Relaxed structures from a DFT study of interstitial Cr in Y3Al5O12 (Ia-3d)

They can include metastable forms and reference structures, such as a clean host or a free molecule. Learned potentials proposed many of the starting structures, and made any amorphous part.

A periodic cell (Al20CrO48Y12, net moment 4 μB), relaxed in HSE06 with forces of up to 0.11 eV/Å left:
81
Lattice="6.0052 6.0052 -6.0052 6.0052 6.0052 6.0052 6.0052 -6.0052 -6.0052" pbc="T T T"
O 11.655 0.501 -10.209
Al 10.5 -0.015 -8.998
Al 8.985 3.01 -8.973
O 13.211 2.505 -8.652
O 9.375 1.208 -8.402
Al 12.001 3.02 -7.496
O 8.392 3.354 -7.209
O 7.788 -0.356 -6.601
O 6.475 -4.2 -6.371
O 11.405 1.797 -6.372
O 12.649 4.205 -6.355
Al 9.017 -1.483 -6.024
Al 11.976 -0.005 -5.982
Y 9.003 1.502 -6
Al 9.027 4.488 -6.014
Y 15.011 4.505 -6.003
Al 12.059 5.971 -5.995
O 6.617 1.798 -5.643
O 7.804 5.624 -5.512
O 10.213 -0.349 -5.389
O 13.812 6.368 -5.376
O 8.516 -2.619 -4.801
O 14.384 2.642 -4.804
O 9.604 3.361 -4.784
Y 5.783 -2.761 -4.492
Al 6.01 3.014 -4.525
Y 12.011 2.998 -4.504
O 6.364 -0.564 -4.216
O 12.366 0.603 -4.228
O 11.644 5.386 -4.202
O 8.646 1.207 -3.614
O 15.364 4.805 -3.64
O 9.374 7.204 -3.471
O 4.777 2.424 -3.433
O 7.219 3.569 -3.361
O 13.236 8.408 -3.357
Al 15.003 3.04 -3.051
Al 7.527 -0.009 -3.006
Y 10.512 0.004 -3.011
Y 4.508 0.092 -2.962
Al 9.028 2.962 -2.991
Al 10.518 5.985 -2.978
Y 13.512 6.011 -3.002
Al 9.057 9.046 -2.962
Y 7.495 5.765 -2.779
O 10.802 2.382 -2.65
O 4.746 -2.382 -2.585
O 13.21 3.624 -2.637
O 2.588 1.243 -2.464
O 8.672 -1.2 -2.399
O 9.415 4.738 -2.366
O 6.437 0.581 -1.773
O 11.658 6.627 -1.793
O 5.588 5.387 -1.742
Y 5.965 2.912 -1.505
Al 11.987 3.025 -1.51
Y 12.02 9.006 -1.503
O 3.62 3.471 -1.292
O 8.419 2.63 -1.202
O 9.619 8.661 -1.189
O 4.295 -0.466 -0.618
O 10.197 0.349 -0.61
O 7.784 6.369 -0.581
O 11.375 4.271 -0.407
Y 3.314 1.502 -0.312
Al 11.97 -0.036 -0.048
Al 9.006 1.494 0.002
Y 8.968 4.505 0.041
Al 11.999 6.048 -0.019
Al 9.007 7.517 0.003
O 11.408 10.21 0.337
O 5.466 1.761 0.416
O 6.604 4.211 0.369
O 10.21 6.38 0.59
O 9.59 2.641 1.225
Cr 1.554 1.502 1.451
Al 6.027 3.009 1.517
O 8.639 4.799 2.405
O 4.822 3.61 2.654
Al 7.492 6.001 2.981
O 6.354 5.4 4.186
